DFT results

CdPtSn in F-43m by PBEsol -> density of states within about 0.2 eV of the Fermi level 0.397 states/eV per atom, mean Fermi velocity 10.56 10⁵ m/s, shear modulus (Hill average) 25.87 GPa, Young's modulus (Hill average) 71.91 GPa, elastic constant C11 140.1 GPa, elastic constant C12 92.92 GPa
tetragonal CaSr5 in P4/mmm, no. 123 by HSE06 -> density of states within about 0.2 eV of the Fermi level 1.013 states/eV per atom
orthorhombic Ag2Pd3Sb in Cmmm, no. 65 by PBEsol (remark: doubtful: it relaxed to a cell whose proportions differ from the given one's by over 8%) -> formation energy -0.23 eV per atom
NbCo4Pt in F-43m by GAM -> calculated band gap 0.00 eV
Rb2ZnGeSe4 in I-42m by PBEsol -> calculated band gap 1.59 eV
3R-tantalum disulphide, (0001) plane strained biaxially by -0.5% by LDA -> volume 17.8 Å³ per atom [measured: unstrained TaS2 (Fmm2): volume 35.06 Å³/atom (diffraction)]
hexagonal AlW2C in P6_3/mmc, no. 194, sheared by +1.12% between the [11-20] and [0001] axes by PBEsol -> density of states within about 0.2 eV of the Fermi level 0.620 states/eV per atom, energy relative to the unstrained cell 0.733 meV/atom, shear stress 1.575 GPa
rhombohedral GaIn3NAs3 in R3m, no. 160, 8 GPa by LDA -> calculated band gap 0.00 eV
TlSe-type In0.5Ga0.5Se, 0.5 GPa by LDA -> volume 23.3 Å³ per atom
monoclinic lanthanum gadolinium oxide in P2/c, no. 13 by SevenNet-0 (machine-learned potential) -> bulk modulus 117 GPa
triclinic AlPO2Se2 in P1, no. 1 by PBEsol -> mean electron effective mass 0.82 electron masses
tetragonal PtScNS in P4/mmm, no. 123 by LDA -> formation energy -0.84 eV per atom